{"formula": "Na4Eu2SnAs4", "sg": "Cc", "xc": "PBE+U", "max. atomic spin moment ms [Bohr magnetons]": 6.750}
{"formula": "RbW2O6", "sg": "Fd-3m", "case": "(001)-plane biaxial strain: +0.8%", "xc": "DFT (LDA)", "energy difference ΔE with respect to the unstrained lattice [meV atom⁻¹]": 1.073, "mean in-plane stress σ∥ (positive = tensile) [GPa]": 1.909}
{"formula": "ordered Zr0.5Hf0.5O2", "sg": "P-4m2", "case": "under 6 GPa pressure", "xc": "DFT-PBE", "remark": "without LO-TO splitting", "maximum zone-center phonon frequency (no LO-TO splitting) [cm^-1]": 659}
{"formula": "Zn3Cd3STe5", "sg": "Pmmm", "xc": "DFT-PBE", "remark": "doubtful", "density of states within about 0.4 eV of the Fermi energy [states/eV per atom]": 0.317}
{"formula": "ordered In0.75Al0.125Ga0.125Te", "sg": "Amm2", "xc": "HSE06@PBE", "theoretical E_gap [eV]": 0.6}
{"formula": "HgMnSTe", "sg": "P4/mmm", "case": "at 1.5 GPa", "xc": "DFT-PBE", "average volume per atom [A^3/atom]": 23}
{"formula": "Fe2CoPd", "sg": "P4/mmm", "xc": "DFT-PBEsol", "wavenumber of the lowest-lying optical phonon at the Brillouin zone centre (negative if imaginary) [cm^-1]": 148.3}
{"formula": "YScAl2N4", "sg": "Pmm2", "xc": "PET-MAD-S 1.6+D3(BJ) (machine-learned potential)", "E_f [eV per atom]": -1.7}
{"formula": "PbSnC2", "sg": "P-4m2", "xc": "optB88-vdW", "wavenumber of the lowest-lying optical phonon at the Brillouin zone centre (negative if imaginary) [cm^-1]": 103.6}
{"formula": "ordered CuAl0.5Ga0.5O2", "sg": "P-3m1", "xc": "DFT-PBEsol", "arithmetic mean of the Voigt and Reuss shear moduli [GPa]": 71.53, "isotropic Young's modulus in the Voigt–Reuss–Hill (VRH) scheme [GPa]": 189.2, "stiffness matrix element C11 [GPa]": 271.5, "stiffness matrix element C12 [GPa]": 85.09, "stiffness matrix element C13 [GPa]": 105.8}
{"formula": "Cu3Au-type Ni3Mn", "xc": "DFT-PBEsol", "lattice parameter a [Å]": 3.504, "crystal density [g/cm3]": 8.916, "mean NN distance [Å]": 2.478, "experimental value": "a = 3.58 Å (cP4)"}
{"formula": "ZnFePBr", "case": "2D slab", "xc": "DFT (LDA)", "remark": "not the ground state", "density of states within about 0.2 eV of the Fermi energy [states/eV per atom]": 0.497, "spin polarization P close to the Fermi level [%]": -55.60, "max. atomic spin moment ms [Bohr magnetons]": 2.695}
{"formula": "Al3V3N8", "sg": "P-6", "xc": "AM05", "remark": "doubtful: it includes the strain energy of another functional's geometry", "E_f [eV per atom]": -1.0}
{"formula": "Ta3SbO10", "sg": "Pmm2", "xc": "r2SCAN+D3(BJ)", "E_f [eV per atom]": -2.6}
{"formula": "Cs4RuPtF12", "sg": "P-3m1", "xc": "DFT-PBE", "magnetization M [μ_B/atom]": 0.1}
{"formula": "ordered Ba0.75Sr0.25CoO3", "sg": "Pm", "case": "non-spin-polarized", "xc": "AM05+U", "remark": "doubtful", "density of states within about 0.4 eV of the Fermi energy [states/eV per atom]": 0.696}
{"formula": "hcp Co", "sg": "P63/mmc", "case": "+1.6% biaxial strain in the (0001) plane, other dimensions held", "xc": "DFT-PBEsol", "density of states within about 0.2 eV of the Fermi energy [states/eV per atom]": 0.844, "spin polarization P close to the Fermi level [%]": -64.01, "max. atomic spin moment ms [Bohr magnetons]": 1.693, "mean in-plane stress σ∥ (positive = tensile) [GPa]": 8.553, "experimental value": "unstrained Co (P63/mmc): ordered moment = 1.71 μB (powder, for Co)"}
{"formula": "ordered W0.25Mo0.75S2", "sg": "Cm", "case": "+2% [010] uniaxial strain", "xc": "PBE+D3(BJ)", "maximum distance from W to its first-shell neighbors [Å]": 2.415, "mean transverse normal strain [%]": -0.435}
{"formula": "Rb3Mn2FeF9", "sg": "P63/mmc", "xc": "PBE+U", "theoretical Eg sampled on the k-grid (possibly larger than the full-zone gap, set to 0 when less than 0.1 eV) [eV]": 3.43}
{"formula": "Na5Sr2As3", "sg": "I4/mmm", "xc": "DFT-PBE", "remark": "doubtful: the gap is so narrow that the bands may be inverted", "CBM effective mass [mₑ]": 0.09}
{"formula": "ZnTiO3", "sg": "Pna21", "case": "(001)-plane biaxial strain: -1.5%", "xc": "DFT-PBE", "theoretical lowest direct bandgap [eV]": 2.824, "experimental value": "unstrained ZnTiO3 (R-3): band gap = 3.1 eV"}
{"formula": "Zn5C2Te", "sg": "P-62m", "xc": "DFT-r2SCAN", "wavenumber of the lowest-lying optical phonon at the Brillouin zone centre (negative if imaginary) [cm^-1]": 40.56}
{"formula": "Ba2SrTi3O9", "sg": "Cmmm", "case": "-0.8% [100] uniaxial strain", "xc": "DFT-PBEsol", "remark": "doubtful: the result may have an error that comes from the set-up or the analysis", "CBM effective mass [mₑ]": 0.57}
{"formula": "MgZnO2", "sg": "P3m1", "case": "+2.4% biaxial strain in the (0001) plane, other dimensions held", "xc": "rigid-ion Morse (force field)", "remark": "without LO-TO splitting", "maximum zone-center phonon frequency (no LO-TO splitting) [cm^-1]": 600}